First-principles data

Q: What does HSE12 give for the orthorhombic SrCo₂Ga₅(100) surface [Immm] (4.0 Å film)?
A: The density of states within about 0.2 eV of the Fermi level is 0.315 states/eV per atom.

Task: estimate the rev-vdW-DF2 result for neutral Ge on the Sc site (Ge_Sc) in hexagonal La₃Sc₂Ge₃ [P6₃/mcm] (32-atom cell, from the pure elements) (remark: doubtful: it includes the strain energy of another functional's geometry).
Answer: formation energy 0.5 eV

Q: What does r2SCAN give for tetragonal MnPd₄Al₅ [P4/mmm]?
A: The volume is 14 Å³/atom.

Task: estimate the HSE06 result for a neutral F interstitial in RbSbTe2 [R3m] (28-atom cell).
Answer: theoretical widest gap near the Fermi level 1.046 eV and theoretical gap between filled and empty levels 0.000 eV

Q: What does PBEsol give for the trigonal CsGaBiH(112̄0) surface [P3m1] (6.8 Å film)?
A: The distance between the film's outermost nuclei is 6.470 Å and the shortest distance between two atoms is 1.618 Å.

Task: estimate the PET-OMAD-S (machine-learned potential) result for Hf2PtAu [P21/m].
Answer: lowest optical phonon at the zone centre (negative if imaginary) 53.84 cm⁻¹

Task: estimate the HSE06 result for Pd incorporated on the Ca sublattice (Pd_Ca) in brownmillerite Ca₂Al₂O₅ (6.25% Pd).
Answer: lattice constant a 14.31 Å, lattice constant b 5.412 Å, lattice constant c 5.236 Å, mean distance from the doped site to its 7 nearest neighbours 2.395 Å and change in volume per atom -0.159 %

Q: What does TM give for Mo incorporated on the vanadium sublattice (Mo_V) in L10 VIr [P4/mmm] (1 in 16)?
A: The density of states within about 0.4 eV of the Fermi level is 1.006 states/eV per atom.

Task: estimate the HSE06 result for the orthorhombic Rb₂NiSb₂(100) surface [Cmcm] (11.0 Å film) (remark: doubtful: it includes the strain energy of another functional's geometry).
Answer: surface energy 0.3 J/m2

Q: What does PBEsol give for Mn substituting for Cr (site 2 of 2) in CrTiTaC3 [Cm] (1 in 4) (remark: doubtful: the cells may differ in a second way, such as a distortion that only some of them made, so their differences needn't come from the stated change)?
A: The substitution energy is 0.1 eV.

Task: estimate the PBEsol result for NbVCrCo [I4/mmm].
Answer: density of states within about 0.4 eV of the Fermi level 0.980 states/eV per atom, spin polarisation near the Fermi level 14.09 %, shear modulus (Hill average) 63.47 GPa, Young's modulus (Hill average) 173.3 GPa, highest zone-centre vibration of the computed cell 300.7 cm⁻¹ and largest spin moment on one atom 0.768 μB

Q: What does optB86b-vdW give for the orthorhombic MoPd₅(010) surface [Cmmm] (17.4 Å film)?
A: The theoretical band gap is 0.0 eV.

Task: estimate the SevenNet-l3i5 (machine-learned potential) result for a neutral Sr vacancy in SrMg2PtIn [I4mm] (25-atom cell, from the pure elements).
Answer: formation energy 2.0 eV

Q: What does rVV10 give for a two-dimensional (2D) nanosheet of orthorhombic Ga₄Se₃S [Pmc2₁] (2 layers) (remark: doubtful)?
A: The ionization energy is 5.8 eV.

Q: What does SG4 give for tetragonal Zr₈Cu₂GaPd [P422]?
A: The density of states within about 0.4 eV of the Fermi level is 1.214 states/eV per atom and the energy of mixing from Zr4CuGa and Zr4CuPd in the I422 structure is 16.06 meV/atom.

In experiments on HfO2 (monoclinic, P21/c), the smallest direct gap is 5.61 eV (powder, 300 K, diffuse reflectance).
Q: What does HSE06 give for antipolar orthorhombic HfO₂?
A: The theoretical smallest direct gap is 6.146 eV.